First-principles data

According to DFT (r2SCAN), In2Ga3As5 (Imm2) has a calculated energy band gap of 0.4 eV. Experimentally, Ga0.6In0.4As (alloy, F-43m) has a band gap of 0.9 eV (polycrystal, direct, n-type, extrapolated to 0 K, optical absorption).

According to DFT-PBEsol, Mg2ScPd3 (P4/mmm) (+3% uniaxial strain along [110]) (remark: doubtful) has a strain energy per atom of 3.782 meV atom⁻¹.

At the DFT-PBEsol level, In2SnTe5 (P1) (remark: doubtful: the gap is so narrow that the bands may be inverted) shows a direction-averaged hole mass m_h (harmonic mean) of 0.263 m0.

According to DFT-PBEsol, InZnSrGe2 (Imm2) has a ΔE_f of -0.3 eV/atom.

According to rSCAN, HgMg3S4 (P-43m) (+3% biaxial strain in the (110) plane, other dimensions held) has a calculated energy band gap of 2.2 eV.

According to DFT (r2SCAN), CrN (P63mc) (remark: without LO-TO splitting) has a top zone-centre optical mode of 710 cm^-1. In experiments on CrN (Fm-3m), the highest zone-centre phonon is 403 cm⁻¹ (film, 300 K, far-infrared ellipsometry).

At the PET-OMAD-S (machine-learned potential) level, Ga2AgZr (P4/mmm) (+3% biaxial strain in the (001) plane, other dimensions held) shows a softest optical mode frequency at q = 0 (negative if unstable) of 81.59 cm^-1.

According to DFT-PBEsol, Mg2AgAlTe4 (I-42m) has a Debye temperature from elastic constants of 183.5 K.

At the DFT (LDA) level, GaIn3SbAs3 (Amm2) shows a ΔE_f of -0.2 eV/atom.

According to rev-vdW-DF2, HfPt3Zr4N2 (Fmmm) has a near-Fermi-level density of states (DOS, window half-width ≈ 0.2 eV) of 0.835 states/eV per atom.

According to DFT (r2SCAN), Cu4AgRh (F-43m) has a V/N of 13 Å3/atom.

According to AM05, BiMgRbBr6 (P312) (on the lattice of CsMgBiBr6) (remark: doubtful: it relaxed to a cell whose proportions differ from the given one's by over 8%) has a softest optical mode frequency at q = 0 (negative if unstable) of 21.07 cm^-1.